Crystal, Symmetry, System, Theory, Theoretical smallest direct gap [eV], measured
rubidium gallium fluoride (RbGaF4), I-4m2, "(100) facet, thickness t = 14.8 Å", HSE06@PBE, 7.288, -
scandium gallium aluminum nitride (Sc2GaAl3N6), C2/m, -, HSE03, 2.798, -
silica, -, "(100) film, ~10 Å thick, outermost O replaced by S", HSE06@PBE, 2.681, -
Cd2Se3TeZn2, Cm, -, PBE0@PBE, 1.870, -
AlAs4Ga4P(100), Imm2, thickness t = 8.0 Å, PBEsol+D3, 1.101, -
magnesium cadmium selenide (MgCd4Se5), R3m, "(11-20) facet, thickness t = 4.4 Å", PBEsol+D3, 2.294, -
baddeleyite (zirconia), -, "(010) facet, thickness t = 5.2 Å", HSE06@PBE, 3.693, "bulk ZrO2 (monoclinic, P21/c): smallest direct gap = 5.3 eV (electron energy loss spectroscopy)"
Ge3Si2Sn(010), Cm, H-terminated 4.0 Å slab, DFT (PBEsol), 1.914, -
calcium beryllium arsenide (CaBe2As2), P-3m1, -, PBEsol+D3(BJ), 1.300, -
wurtzite indium phosphide(11-20), -, thickness t = 8.4 Å, r2SCAN meta-GGA, 1.862, "InP (P63mc): band gap = 1.42 eV (nanostructure, 300 K, photoluminescence)"
alpha-germanium selenide, -, "sheet, 2L", HSE06@PBE, 1.512, "GeSe (Pnma): smallest direct gap = 1.52 eV (nanostructure, 4 layers, diffuse reflectance)"
S3Sb4Se3, Pmn21, "sheet, 2L", PBE0@PBE, 2.378, "S3Sb4Se3 (alloy, Pnma): band gap = 1.33 eV (nanostructure, optical absorption)"